DFT results

PBE predicts that Ge3SiO8 (R-3, No. 148) (+2.4% equibiaxial strain in (0001)) has a conduction-band effective mass of 0.18 m₀.
LDA gives CoBC (P-6m2, No. 187) an electronic DOS in a window of about ±0.2 eV centered on the Fermi energy of 0.998 states/eV per atom, an average Fermi velocity of 2.018 10⁵ m/s, a spin polarization around the Fermi energy of -82.67 % and a largest local spin magnetic moment μ_spin of 1.372 Bohr magnetons.
r2SCAN gives NiHg4 (Im-3m, No. 229) (remark: without LO-TO splitting) a highest Γ-point phonon frequency of 209 cm^-1.
r2SCAN gives NbW2Mo (Pm, No. 6) (under uniaxial strain of -0.75% in the [100] direction) a mean atomic volume of 16.3 Å3/atom.
revPBE gives NbZr2Mo3N6 (P3m1, No. 156) (remark: doubtful) a largest local spin magnetic moment μ_spin of 0.526 Bohr magnetons.
PBE gives rutile TaO2 (P42/mnm) a mean atomic volume of 11.8 Å3/atom. Measurements on TaO2 (I41/a) find a volume of 11.31 Å³/atom (diffraction).
PBE gives hafnium titanate (HfTiO4) (P2_12_12, No. 18) (-3% biaxial strain parallel to (001), zero out-of-plane strain) a hole conductivity effective mass (directional harmonic mean) of 1.125 m₀ and an average in-plane normal stress (+ tensile, − compressive) of -15.96 GPa.
HSE06@PBE predicts that Li6PAs (P-6m2, No. 187) (+4.5% equibiaxial strain in (10-10)) has a calculated direct gap Eg,dir of 2.124 eV.
SevenNet-l3i5 (machine-learned potential) gives B2 CoAl (Pm-3m) a G_VRH of 86.69 GPa, a polycrystalline Young's modulus (Hill) of 224.6 GPa, a C11 of 257.8 GPa, a C12 of 145.3 GPa, a C44 of 115.9 GPa and a νH of 0.295. As measured, CoAl (Pm-3m) has a Young's modulus of 294 GPa (B2).
PBE gives Ta2W3N5 (P-6m2, No. 187) (+1.6% equibiaxial strain in (0001)) a mean atomic volume of 10.8 Å3/atom.
PBEsol gives PtPdSi2 (Pmn2_1, No. 31) (+2.4% biaxial strain parallel to (100), zero out-of-plane strain) an average distance from each atom to its closest neighbor of 2.453 Å, a minimum distance from Si to its nearest neighbors of 2.443 Å and a maximum first-shell Si–neighbour separation r_max of 2.889 Å.
PBE gives GeSiO4 (Cmmm, No. 65) (+4.5% [010]/[100] shear strain) a calculated direct gap Eg,dir of 2.750 eV.
PBEsol gives cobalt blue (CoAl2O4) (remark: not the ground state) a calculated band gap of 0.72 eV. Experiment gives CoAl2O4 (Fd-3m) a band gap of 3.9 eV (powder, nanostructure, diffuse reflectance).
PBEsol predicts that CO2 (P3121) (at 4 GPa) has a density of 3.466 g/cm3, an average distance from each atom to its closest neighbor of 1.389 Å and a smallest separation between any carbon atom and another atom of 1.389 Å. In experiments on CO2 (cubic, Pa-3) at ambient pressure, the density is 1.56 g/cm³ (194 K).
rVV10 gives ScSnGeSbSe5 (P3m1) (-1% biaxial strain in the (0001) plane) an a-axis length of 4.033 Å, a unit-cell parameter c of 16.56 Å, a density of 5.359 g/cm3, an average distance from each atom to its closest neighbor of 2.808 Å, a minimum distance from Ge to its nearest neighbors of 2.794 Å and a maximum first-shell Ge–neighbour separation r_max of 2.957 Å.
PBE gives In3AlO6 (R3, No. 146) (+4.5% [11-20]/[0001] shear strain) a conduction-band effective mass of 0.19 m₀.